crystal & symmetry & method & result & experiment \\
\hline
orthorhombic potassium iron selenide KFe2Se3 & Cmcm & r²SCAN+rVV10 & calculated least direct gap 1.21 eV & - \\
monoclinic Li2SiAs2 & C2/c & HSE & calculated least direct gap 1.74 eV & - \\
stannite-type Cu2CoSiS4 & - & HSE & calculated least direct gap 2.29 eV & - \\
α-AlPO4 & - & GGA-PBE & calculated least direct gap 5.70 eV & - \\
EuSO4 & Cmcm & r²SCAN & calculated least direct gap 1.34 eV & - \\
SiO2 & Fdd2 & r²SCAN0 & calculated least direct gap 8.89 eV; density 2.56 g/cm³ & SiO2 (P42/mnm): optical gap 8.75 eV (single crystal, 290 K, optical absorption threshold); SiO2 (amorphous, fused quartz glass): density 2.2 g/cm³ (293 K) \\
triclinic Fe7O9F3 & P1 & r²SCAN+U & calculated least direct gap 2.41 eV & - \\
Na2CN2 & C2/m & GGA-PBE & calculated least direct gap 3.08 eV & - \\
monoclinic rubidium sodium titanium oxide RbNaTi2O5 & Cm & HSE & calculated least direct gap 5.16 eV & - \\
rhombohedral ReOs3Si3As & R3 & HSE & calculated least direct gap 1.22 eV & - \\
ScHS & P-6m2 & HSEsol & calculated least direct gap 1.56 eV; density 3.59 g/cm³; energy above competing phases -91 meV/atom & - \\
monoclinic beryllium indium iridium sulfide Be4In5Ir3S16 & P21/c & r²SCANh & calculated least direct gap 2.24 eV; calculated band gap with spin-orbit coupling 2.21 eV; density 5.36 g/cm³; energy above competing phases 15 meV/atom & - \\